Calculated properties

## RaCN2 [R-3m], (01-12) surface
r2SCAN+rVV10 results
ionization energy: 3.90 eV

## orthorhombic Cu2GeMnSe4
DFT (r2SCAN) results
density: 5.30 g/cm³
energy above competing phases: 12 meV/atom
cohesive energy: 3.58 eV/atom
observed: density 5.29 g/cm³ (orthorhombic, calculated from lattice parameters)

## Ag2CdS4Sn [Pm]
r2SCAN+rVV10 results
density: 4.90 g/cm³
energy above competing phases: 74 meV/atom
cohesive energy: 3.30 eV/atom
observed: Ag2CdS4Sn (orthorhombic): density 4.9521 g/cm³ (X-ray density)

## AsGa4P2Sb [I-4]
r2SCAN+rVV10 results
energy of formation: -0.39 eV/atom

## W3Ni4Pd4 [C2/m]
DFT (r2SCAN) results
bulk modulus: 250 GPa

## TiSi [Pnma]
DFT (r2SCAN) results
volume: 14.8 Å³/atom

## AlGaTe2 [R3m]
HSE06+D3 results
calculated band gap: 1.01 eV

## CaAl2SiN4 [P3121]
DFT (r2SCAN) results
shear modulus: 128 GPa
Young's modulus: 312 GPa

## Ba4Nd4Cd4OF [I-4]
r2SCAN+rVV10 results
energy of formation: -1.04 eV/atom

## CsSi [P42/nmc]
hybrid DFT (HSE06) results
calculated least direct gap: 2.34 eV
calculated band gap with spin-orbit coupling: 2.20 eV

## LiCa2CeSeS3 [Pnma]
DFT (r2SCAN) results
remark: the magnetic order is undecided
lead of parallel spins over the best other order: 0.0 meV per magnetic atom

## O5SiSr3 [P4/ncc]
hybrid DFT (HSE06) results
volume: 14.8 Å³/atom
observed: volume 14.44 Å³/atom (diffraction)

## Ba2Bi3Gd3O13Te [C2/m]
DFT (r2SCAN) results
energy of formation: -2.40 eV/atom

## Hg2O4S4 [P-1]
r2SCAN+rVV10 results
bulk modulus: 35 GPa

## Nb12O19Rb4 [I4/mmm]
DFT (r2SCAN) results
energy of formation: -2.44 eV/atom

## Pt3Cu4Be16Ge [R3m]
DFT (r2SCAN) results
density: 7.76 g/cm³
energy above competing phases: 59 meV/atom
cohesive energy: 4.37 eV/atom
states at Fermi level: 0.11 per eV per atom

## O13Re2W2 [C2]
r2SCAN+U+rVV10 results
energy of formation: -1.88 eV/atom

## B3LuO9Sr3 [P63]
hybrid DFT (HSE06) results
calculated band gap: 5.51 eV

## O2PtRh [R-3m]
DFT (r2SCAN) results
volume: 11.9 Å³/atom

## Cu4V3 [I4/mmm]
DFT (r2SCAN) results
calculated band gap: 0.00 eV

## Cu3Hf2NaO6 [C2/m]
hybrid DFT (HSE06) results
calculated least direct gap: 3.69 eV

## Al7AsCaCdMn11O48Si11 [P1]
r2SCAN+U results
energy above competing phases: 17 meV/atom

## Hf3NSi3TaW [P6322], (21-31)-oriented surface
DFT (r2SCAN) results
surface energy: 2.47 J/m2

## AgKLi2O7P2 [C2/c]
r2SCAN+rVV10 results
net moment: 0.00 μB/atom